Computed values

## AgRbC2 [P42/mmc, no. 131]
r2SCAN meta-GGA results
onset of strong absorption (10 per μm): 3.232 eV
reflectance at 589 nm: 11.32 %
refractive index at 589 nm: 2.014
extinction coefficient at 589 nm: 0.000
refractive index at 193 nm: 1.587
extinction coefficient at 193 nm: 0.488

## β-SiC, +2% equibiaxial strain in (111), other strain components zero
GFN1-xTB (tight binding) results
electron effective mass: 0.44 m_e
experimental value: unstrained SiC (3C, F-43m): electron mass 0.32 m_e (conductivity)

## paraelectric thiourea (CH4N2S), +2.4% [001] uniaxial strain, lateral dimensions fixed
rVV10 results
hole mass (harmonic mean over directions): 1.322 m_e
energy relative to the unstrained cell: 0.491 meV/atom
uniaxial stress, positive in tension: 0.579 GPa

## In2Mg2O5 [P63/mmc, no. 194]
DFT (PBEsol) results
remark: doubtful
hole mass (harmonic mean over directions): 3.407 m_e

## Co2FeAl [Fm-3m], +0.8% biaxial strain in the (110) plane
DFT (PBEsol) results
magnetic moment: 1.2 μB/atom
experimental value: unstrained Co2FeAl (L2_1, Fm-3m): saturation moment per atom 1.32 μB (4 K)

## Ir2Co3Rh [Pmm2]
r2SCAN meta-GGA results
reflectance at 589 nm: 69.30 %
refractive index at 589 nm: 3.039
extinction coefficient at 589 nm: 4.825
refractive index at 193 nm: 1.047
extinction coefficient at 193 nm: 1.929

## Hf4Zn2Cd5 [P2/m]
SevenNet-l3i5 (machine-learned potential) results
volume: 20 Å³/atom

## V6GeGa [Pm-3, no. 200], external pressure of 6 GPa
DFT (PBEsol) results
volume: 13 Å³/atom

## Te2SeSO8 [Cm, no. 8]
GLLB-SC results
electron effective mass: 0.65 m_e

## PdCo3Fe [P-1, no. 2], P-1 atomic arrangement with 75% mixed pairs
r2SCAN meta-GGA results
density of states within about 0.4 eV of the Fermi level: 0.790 states/eV per atom
spin polarisation near the Fermi level: -68.82 %
largest spin moment on one atom: 2.960 μB

## Cu4LaBa3 [P4/mmm, no. 123], keeping the Ba3LaAu4 lattice
HSE06 hybrid DFT results
density of states within about 0.2 eV of the Fermi level: 0.770 states/eV per atom

## TiW6Ta [P4/mmm, no. 123]
HSE06 hybrid DFT results
elastic constant C33: 428.3 GPa
elastic constant C44: 74.23 GPa
Poisson's ratio (Hill average): 0.357
longitudinal speed of sound in a polycrystal: 4.832 km/s
transverse speed of sound in a polycrystal: 2.279 km/s
elastic Debye temperature: 303.4 K

## BiPd2Te3 [P-3m1, no. 164]
SG4 results
density of states within about 0.4 eV of the Fermi level: 0.483 states/eV per atom

## Zn3PbSSe3 [Pmm2, no. 25], under uniaxial strain of +0.5% in the [010] direction
MN12-SX results
calculated band gap: 1.3 eV

## Al4Co [Cmmm]
DFT (PBEsol) results
volume: 15 Å³/atom

## Fe2Si [P-3m1, no. 164], ε_biax = -0.5% in the (0001) plane
PBEsol+DMFT results
largest lasting moment of a d shell in the paramagnet: 2.291 μB
largest instantaneous moment of a d shell: 2.566 μB

## PbTiC2 [P3m1, no. 156]
MACE-MPA-0 (machine-learned potential) results
remark: doubtful: it includes the strain energy of another functional's geometry
formation energy: 0.7 eV/atom

## Ge2MnSe4 [C2/m, no. 12], UUD spin structure
rev-vdW-DF2 results
largest spin moment on one atom: 3.113 μB
density of states within about 0.4 eV of the Fermi level: 0.413 states/eV per atom
spin polarisation near the Fermi level: -13.78 %

## B8 BaO, keeping the RaO lattice
MS0 results
electron effective mass: 0.61 m_e
experimental value: unstrained BaO (phase not stated): electron mass 0.59 m_e (600 K, Hall mobility)

## Li5K7Sb4O16 [P2, no. 3]
DFT (PBEsol) results
density: 3.807 g/cm³
mean distance to the nearest neighbour: 2.115 Å
lattice constant a: 7.379 Å
lattice constant b: 6.806 Å
lattice constant c: 9.135 Å
β of the conventional cell: 91.43 °

## wurtzite-kesterite ZnCu2SiS4, under uniaxial strain of -0.5% in the [100] direction
DFT (PBEsol) results
volume: 18 Å³/atom
experimental value: unstrained ZnCu2SiS4 (Pmn21): volume 18.26 Å³/atom (296 K, diffraction)

## Ga4CdP4S [R3m, no. 160], ε_biax = -0.75% in the (10-10) plane
HSE06 hybrid DFT results
calculated smallest direct gap: 2.398 eV
energy relative to the unstrained cell: 1.559 meV/atom
mean in-plane stress, positive in tension: -1.343 GPa

## Tb2O2Te [I4/mmm, no. 139]
DFT-LDA results
largest spin moment on one atom: 5.848 μB

## AuCoBa4 [C2/m, no. 12], keeping the Ba4PtAu lattice
DFT (PBEsol) results
calculated band gap: 0.0 eV